Computed values

[GGA-PBEsol] Hf₅Te₄ (space group I4/m): atomic volume = 23.3 Å³ per atom
[GGA-PBE] HfGeSiN4 (space group Cm), -1.2% biaxial strain in the (001) plane: atomic volume = 11.2 Å³ per atom
[MACE-MPA-0 (machine-learned potential)] SnSiO4 (space group P-421m), +0.75% biaxial strain in the (001) plane: atomic volume = 10.3 Å³ per atom
[GFN1-xTB (tight binding)] SnGeSi₆ (space group P4̄2m), under 0.5 GPa pressure: atomic volume = 23.2 Å³ per atom
[GGA-PBEsol] ScAlO3 (space group R3c), +1.5% biaxial strain in the (0001) plane: atomic volume = 9.9 Å³ per atom; vs experiment: unstrained ScAlO3 (Pnma): volume = 9.30 Å³/atom (293 K, diffraction)
[PET-OMAD-S (machine-learned potential)] PdLi₂ (space group R3m): atomic volume = 15.1 Å³ per atom; vs experiment: PdLi2 (P6/mmm): volume = 14.02 Å³/atom (diffraction)
[GGA-PBE] Ta₂S₅ (space group P2/m): atomic volume = 24.8 Å³ per atom
[SCAN] B1 PbS: atomic volume = 26.4 Å³ per atom; vs experiment: volume = 26.15 Å³/atom (diffraction)
[GGA-PBEsol] Co3NiSi8 (space group Pm-3m): atomic volume = 12.6 Å³ per atom
[PET-MAD-S 1.6+D3(BJ) (machine-learned potential)] AuBiF4 (space group Cmmm): atomic volume = 18.8 Å³ per atom
[GGA-PBEsol] Ti₂Zr₃HfN₆ (space group Amm2), (001) biaxial strain, ε = -1.5%: atomic volume = 10.8 Å³ per atom
[RPBE] GaIn₅P₅Sb (space group P3m1): atomic volume = 27.9 Å³ per atom
[GGA-PBEsol] SnGeCSe (space group R3m): atomic volume = 21.4 Å³ per atom
[MACE-MPA-0 (machine-learned potential)] Sn₃Ge (space group C2/c), (001) biaxial strain, ε = -3.6%: atomic volume = 25.4 Å³ per atom
[PBE+D3(BJ)] MgSn5O6 (space group P4mm), +0.75% biaxial strain in the (001) plane: atomic volume = 17.5 Å³ per atom
[LDA] Co₇Ge₄ (space group P6̄m2): atomic volume = 11.5 Å³ per atom
[GGA-PBE] RbB₃C₅ (space group Amm2): atomic volume = 15.5 Å³ per atom
[PET-OMat-S (machine-learned potential)] AlYO₃ (space group R3̄c), (0001) biaxial strain, ε = +1.5%: atomic volume = 10.6 Å³ per atom; vs experiment: unstrained AlYO3 (P63/mmc): volume = 12.34 Å³/atom (diffraction)
[LDA] Y₄AsO₄Cl (space group P2/m), ε_[010] = -0.5%, uniaxial: atomic volume = 16.2 Å³ per atom
[GGA-PBEsol] Ga₂In₂PAs₃ (space group Pm): atomic volume = 24.6 Å³ per atom
[SevenNet-l3i5+D3(BJ) (machine-learned potential)] TaScO₄ (space group P4̄m2): atomic volume = 10.5 Å³ per atom
[r²SCAN+D4] AgNO₂ (space group Imm2), ε_[100] = -1.2%, uniaxial: atomic volume = 12.8 Å³ per atom; vs experiment: unstrained AgNO2 (Imm2): volume = 14.10 Å³/atom (diffraction)
[PET-OMAD-S (machine-learned potential)] TaCu₃Se₃S (space group R3m), (112̄0) biaxial strain, ε = +1%: atomic volume = 21.7 Å³ per atom
[SevenNet-0 (machine-learned potential)] Co₂VGe (space group Fm3̄m): atomic volume = 12.1 Å³ per atom
[GGA-PBE] Li2Au3Cl6 (space group C2/m): atomic volume = 24.8 Å³ per atom
[GGA-PBEsol] CSi₃ (space group R3m), (0001) biaxial strain, ε = -2.4%: atomic volume = 13.9 Å³ per atom
[GGA-PBE] MgZnAl4Se8 (space group F-43m): atomic volume = 22.3 Å³ per atom
[MACE-MPA-0 (machine-learned potential)] HfMgSi₂O₇ (space group C2), ε_[010] = -3%, uniaxial: atomic volume = 11.7 Å³ per atom
[MACE-MPA-0 (machine-learned potential)] Ga₂NAs (space group P4̄m2) (remark: doubtful: it relaxed to a cell whose proportions differ from the given one's by over 8%): atomic volume = 17.1 Å³ per atom
[PW91] face-centered cubic Ti: atomic volume = 17.4 Å³ per atom; vs experiment: Ti (P63/mmc): volume = 17.64 Å³/atom (diffraction)
[Stillinger-Weber (force field)] zinc-blende ZnS (space group F-43m), +0.8% uniaxial strain along [001]: atomic volume = 19.8 Å³ per atom; vs experiment: unstrained ZnS (F-43m): volume = 19.78 Å³/atom (diffraction)
[GGA-PBE] delta-Al3Ni2 (space group P-3m1): atomic volume = 13.9 Å³ per atom